Simulation summary

## Ti3NbC4 (titanium niobium carbide) (space group P-43m), +2% uniaxial strain along [110]
LDA results
density: 4.600 g/cm³
mean distance to the nearest neighbour: 2.023 Å
shortest distance from Ti to its first shell of neighbours: 2.020 Å
longest distance from Ti to its first shell of neighbours: 2.028 Å
mean transverse strain: -0.793 %

## Y3NbO7 (yttrium niobium oxide) (space group Cmmm)
GGA-PBE results
hole mass (harmonic mean over directions): 1.545 m_e

## VNb4C2N3 (space group Cm), -1% biaxial strain in the (001) plane
GGA-PBEsol results
volume: 10.2 Å³/atom

## CdMnCl4 (cadmium manganese chloride), 2D form
HSE06 results
electron affinity: 3.14 eV

## Sn2SiGeO8 (space group Immm), +1% biaxial strain in the (001) plane
GGA-PBEsol results
theoretical smallest direct gap: 0.584 eV

## Ga2AlN3 (gallium aluminum nitride) (space group Cm), -1.5% biaxial strain in the (001) plane
MACE-MPA-0 (machine-learned potential) results
volume: 11.1 Å³/atom

## Lu-Hf-Zr compound LuHf2Zr (space group Pmm2)
PET-OMat-S (machine-learned potential) results
formation energy: 0.04 eV/atom

## LaGaAl2Sb4 (lanthanum gallium aluminum antimonide) (space group Cm)
PET-MAD-S 1.6 (machine-learned potential) results
formation energy: -0.36 eV/atom

## LiHgCl3 (space group Pm-3m)
r²SCAN results
volume: 28.9 Å³/atom

## VTaO4 (vanadium tantalum oxide) (space group I4_1md), +1% biaxial strain in the (001) plane
PET-OMat-S (machine-learned potential) results
energy relative to the unstrained cell: 2.574 meV/atom
mean in-plane stress, positive in tension: 3.535 GPa

## CdMnTi2O6 (space group Pmc21)
PBE+U results
largest spin moment on one atom: 4.620 μB

## Ir2PtNiSi4 (iridium platinum nickel silicide) (space group Pm)
optB88-vdW results
remark: doubtful: it includes the strain energy of another functional's geometry
formation energy: -0.57 eV/atom

## In3GaO6 (indium gallium oxide) (space group R32)
WC results
remark: doubtful: it includes the strain energy of another functional's geometry
energy relative to the R3 order: 20.56 meV/atom

## HfZrTi2O8 (space group C222)
GGA-PBE results
theoretical band gap: 2.24 eV

## hcp palladium (space group P6_3/mmc), at 6 GPa
SevenNet-0 (machine-learned potential) results
volume: 15.0 Å³/atom
measured: Pd (Fm-3m) at ambient pressure: volume 14.75 Å³/atom (diffraction)

## Au-Cu compound Au2Cu (space group P6_3/mmc)
LDA results
density of states within about 0.2 eV of the Fermi level: 0.292 states/eV per atom

## TaTi3Si2Ge2 (space group Pmmm)
GGA-PBE results
formation energy: -0.39 eV/atom

## SrTaO3 (strontium tantalum oxide) (space group Pm-3m), on the lattice of BaTaO3
MACE-MPA-0 (machine-learned potential) results
remark: without LO-TO splitting
highest zone-center phonon frequency: 475 cm-1

## NbN (space group I41md)
PET-MAD-S 1.6 (machine-learned potential) results
shear modulus (Hill average): 213.3 GPa
Young's modulus (Hill average): 516.7 GPa
elastic constant C11: 643.9 GPa
elastic constant C12: 145.4 GPa
elastic constant C13: 142.0 GPa
elastic constant C33: 542.3 GPa
measured: NbN (hexagonal epsilon-NbN, P63/mmc): shear modulus 200.5 GPa (ceramic, 300 K, ultrasonic interferometry); NbN (ε, hexagonal, P63/mmc): Young's modulus 480 GPa

## LaYS3 (space group P3m1), +2.4% uniaxial strain along [0001]
GW (G0W0 from PBE) results
theoretical smallest direct gap: 3.322 eV
measured: unstrained LaYS3 (P21/m): band gap 2.0 eV (at an unstated temperature)

## beta-quartz silica
RPBE+D3 results
mean electron effective mass: 0.53 m_e
measured: SiO2 (amorphous): electron mass 0.5 m_e (film, tunnelling effective mass, thermally grown thin oxide, Fowler-Nordheim tunnelling)

## BiSb3Se6, sheet, +2.25% biaxial strain in its plane
revPBE results
electron affinity: 5.04 eV

## La2RuAlO6 (lanthanum ruthenium aluminum oxide) (space group I4/m)
MACE-MPA-0 (machine-learned potential) results
remark: without LO-TO splitting
highest zone-center phonon frequency: 631 cm-1

## MgZnSi2O6 (space group R3)
GGA-PBE results
volume: 9.2 Å³/atom

## InGaSe2 (indium gallium selenide) (space group P4/ncc)
LDA results
remark: doubtful
volume: 24.3 Å³/atom

## niobium phosphide (space group P-6m2)
LDA results
formation energy: -1.08 eV/atom

## zinc blende mercury selenide (space group F-43m), +1.5% biaxial strain in the (001) plane
PET-OMAD-S (machine-learned potential) results
remark: without LO-TO splitting
highest zone-center phonon frequency: 125 cm-1
measured: unstrained HgSe (F-43m): highest zone-centre phonon 133 cm⁻¹ (90 K, Raman scattering)

## indium (space group R-3m)
GGA-PBE results
remark: doubtful
density of states within about 0.4 eV of the Fermi level: 0.452 states/eV per atom

## Na2O (space group Pn-3m)
WC results
formation energy: -1.07 eV/atom
measured: Na2O (Fm-3m): formation enthalpy -415.9 kJ/mol (298 K)

## GaInNSb (space group Pmm2)
GGA-PBEsol results
density: 6.405 g/cm³
mean distance to the nearest neighbour: 2.207 Å
lattice constant a: 3.248 Å
lattice constant b: 4.249 Å
lattice constant c: 6.019 Å
mean distance from the N site to its 4 nearest neighbours: 2.110 Å

## Re2MoO9 (rhenium molybdenum oxide) (space group P4/mmm), -1% uniaxial strain along [110]
GGA-PBE results
volume: 13.7 Å³/atom

## GaAl2Sb3 (gallium aluminum antimonide) (space group P-3m1)
RPBE+D3+SOC results
density of states within about 0.4 eV of the Fermi level: 0.520 states/eV per atom